{"formula": "LaSO", "sg": "Cmce", "case": "(110) surface, film thickness 5.4 Å", "xc": "PBEsol", "calculated min. direct gap [eV]": 2.136}
{"formula": "W₃NbSe₅Te₃", "sg": "P3m1", "case": "bromine substitutional on selenium (BrSe) (site 3 of 5), sublattice concentration 1/15", "xc": "PET-OMAD-S (machine-learned potential)", "remark": "doubtful: it includes the strain energy of another functional's geometry", "substitution energy [eV]": 1.04}
{"formula": "γ′-Co₃Ta", "case": "(311) surface, film thickness 4.3 Å", "xc": "r2SCAN", "density of states within about 0.2 eV of the Fermi energy [states/eV per atom]": 0.884, "spin polarization near E_F [%]": -50.09, "maximum local spin moment [Bohr magnetons]": 1.641}
{"formula": "LaRh6Ge4", "sg": "P-6m2", "case": "Si substituting for Ge (9-fold site), 25% Si", "xc": "PBEsol+SOC", "density of states within about 0.4 eV of the Fermi energy [states/eV per atom]": 0.392}
{"formula": "sodium thorium fluoride Na₂ThF₆", "sg": "P321", "case": "(101̄0) surface, film thickness 5.2 Å", "xc": "HSE06", "ionization potential (IP) [eV]": 9.07}
{"formula": "barium scandium palladium antimonide Ba₂ScPd₄Sb₃", "sg": "P4̄m2", "xc": "r2SCAN", "ΔH_f [eV per atom]": -0.91}
{"formula": "In5Al3N8", "sg": "Pm", "case": "neutral In vacancy (site 1 of 4), 32-atom cell", "xc": "r2SCAN+D4", "net spin magnetisation per cell [Bohr magnetons]": 3, "maximum local spin moment [Bohr magnetons]": 0.658}
{"formula": "1T-palladium diselenide", "case": "(112̄0) surface, film thickness 5.6 Å", "xc": "LDA", "work function Φ [eV]": 5.62, "experiment": "PdSe2 (puckered pentagonal layered, Pbca): work function = 4.88 eV (film, 20 layers, Kelvin probe force microscopy)"}
{"formula": "Ti4AlC2S", "sg": "P-6m2", "case": "neutral Al vacancy, 32-atom cell", "xc": "OFR2", "density of states within about 0.4 eV of the Fermi energy [states/eV per atom]": 0.444}
{"formula": "Zr-V-Cr compound Zr₂V₃Cr", "sg": "R3̄m", "case": "tantalum substitutional on vanadium (Ta(V)), sublattice concentration 1/12", "xc": "rVV10", "density of states within about 0.4 eV of the Fermi energy [states/eV per atom]": 1.414}
{"formula": "Ca3In3Sn2", "sg": "Cmcm", "case": "(001) surface, 16.3 Å film", "xc": "HSE06", "calculated energy gap [eV]": 0.00}
{"formula": "titanium cobalt selenide TiCo₂Se₃", "sg": "P2₁/m", "case": "two-dimensional structure, 1 ML", "xc": "rVV10", "cleavage energy E_cl [J/m²]": 0.45}
{"formula": "Hg₂Sn₄S₃Te₃", "sg": "Pm", "xc": "PBEsol", "median optical excitation energy [eV]": 1.923}
{"formula": "hafnium titanium chromium carbide Hf₂TiCrC₄", "sg": "C2/m", "case": "(010) surface, film thickness 6.3 Å", "xc": "r2SCAN", "calculated energy gap [eV]": 0.00}
{"formula": "CaCuPtGe2", "sg": "I-4m2", "case": "(100) surface, 4.2 Å film", "xc": "PET-OMAD-S (machine-learned potential)", "surface formation energy [J/m²]": 0.94}
{"formula": "Mg-Au-Ag compound Mg₂Au₃Ag₃", "sg": "Immm", "case": "(100) surface, film thickness 9.6 Å", "xc": "HSE06", "remark": "doubtful", "work function Φ [eV]": 4.18}
{"formula": "Y-Ru-Fe compound Y₂RuFe₃", "sg": "P6₃/mmc", "case": "zirconium substitutional on yttrium (ZrY), 8.33% Zr substitution", "xc": "MS1", "density of states within about 0.4 eV of the Fermi energy [states/eV per atom]": 0.857, "spin polarization near E_F [%]": -18.86, "net spin magnetisation per cell [Bohr magnetons]": 35.92, "maximum local spin moment [Bohr magnetons]": 2.256}
{"formula": "V-Ni-Pt compound V₆Ni₃Pt", "sg": "Amm2", "xc": "SOGGA", "ΔH_f [eV per atom]": -0.24}
{"formula": "Co-Pt-Cu compound Co₃PtCu₄", "sg": "P2/m", "case": "neutral antisite platinum on the cobalt sublattice (PtCo) (next to 6 Co, 4 Cu and 2 Pt), vs. pure elements, 32 atoms/cell", "xc": "PBEsol", "defect formation enthalpy ΔH_f [eV]": -0.32}
{"formula": "HgCd₂Zn₂MgTe₆", "sg": "Cm", "xc": "Hartree-Fock", "remark": "doubtful: it includes the strain energy of another functional's geometry", "excess enthalpy over a mechanical mixture of Cm Mg₃Cd₂HgTe₆ and Cm Zn₃Cd₂HgTe₆ [meV/atom]": 1.623}
{"formula": "SnSi₆Ge₇", "sg": "Cm", "case": "antimony substitutional on germanium (SbGe) (site 7 of 7), sublattice concentration 1/21", "xc": "MS-PBEl", "remark": "doubtful: it includes the strain energy of another functional's geometry", "substitution energy [eV]": 1.19}
{"formula": "calcium platinum phosphide CaPtP", "sg": "P6̄m2", "case": "(112̄0) surface, film thickness 10.0 Å", "xc": "r2SCAN", "work function Φ [eV]": 4.08}
{"formula": "Ag-Al compound Ag₇Al₃", "sg": "Pmm2", "case": "(110) surface, film thickness 4.7 Å", "xc": "r2SCAN", "work function Φ [eV]": 4.40}
{"formula": "RhCo8", "sg": "I4/mmm", "case": "neutral Co vacancy (next to 10 Co and 2 Rh), 27-atom cell, Rh-rich", "xc": "r2SCAN", "defect formation enthalpy ΔH_f [eV]": 1.64}